Calculated properties

BAlAsSb (space group No. 25)
functional: MACE-MPA-0 (machine-learned potential)
remark: doubtful: it relaxed to a cell whose proportions differ from the given one's by over 8%
volume: 20.4 Å³ per atom

ZrSnS2Se2 (space group No. 156)
functional: GW (G₀W₀@PBE)
theoretical band gap: 1.21 eV

GeBi2Te4 (space group No. 166)
functional: DFT (LDA)
volume: 31.0 Å³ per atom
experiment: volume = 29.61 Å³/atom (diffraction)

GeBiInTe4, two-dimensional crystal
functional: DFT (PBE)
remark: doubtful: the gap is so narrow that the bands may be crossed or inverted
theoretical band gap: 0.05 eV

HfGeO4 (space group No. 65)
functional: DFT (PBEsol)
longest distance from Ge to its first shell of neighbours: 1.954 Å

SnGe (space group F-43m), at 4 GPa
functional: DFT (PBEsol)
volume: 26.8 Å³ per atom

MgCAg3 (space group No. 221)
functional: SCAN
density of states within about 0.2 eV of the Fermi level: 0.169 states/eV per atom

SrMg4Zr (space group No. 187)
functional: DFT (PBE)
remark: doubtful: it includes the strain energy of another functional's geometry
formation energy: 0.10 eV per atom

CSiO4 (space group No. 216)
functional: PBE+rVV10L
bulk modulus: 180 GPa

YCo2Ge2 (space group I4/mmm)
functional: SCAN
density of states within about 0.2 eV of the Fermi level: 0.451 states/eV per atom

TaV5C4Si2 (space group No. 164)
functional: PET-OMat-S (machine-learned potential)
remark: without LO-TO splitting
highest zone-center phonon: 649 cm⁻¹

Ge4SSe3 (space group Pm), -0.75% uniaxial strain along [010]
functional: rev-vdW-DF2
lattice constant a: 4.403 Å
lattice constant b: 3.811 Å
lattice constant c: 10.87 Å
density: 5.093 g/cm³
mean distance to the nearest neighbour: 2.541 Å
shortest distance from Ge to its first shell of neighbours: 2.440 Å

Mg2Zr3O8 (space group P63mc)
functional: r2SCAN+rVV10
theoretical smallest direct gap: 4.619 eV

MgZn2Se3 (space group Imm2)
functional: DFT (LDA)
lowest optical phonon at the zone centre (negative if imaginary): 66.50 cm⁻¹
mean electronic relative permittivity: 6.405
long-wavelength refractive index (mean over directions): 2.531

Cd5Hg3Te8 (space group No. 6), Pm order with 46% unlike pairs
functional: PET-OMat-S (machine-learned potential)
formation energy: -0.34 eV per atom

t-HfO2, +1% biaxial strain in the (001) plane
functional: GW (G₀W₀@LDA)
theoretical smallest direct gap: 6.450 eV
experiment: unstrained HfO2 (monoclinic, P21/c): smallest direct gap = 5.61 eV (powder, 300 K, diffuse reflectance)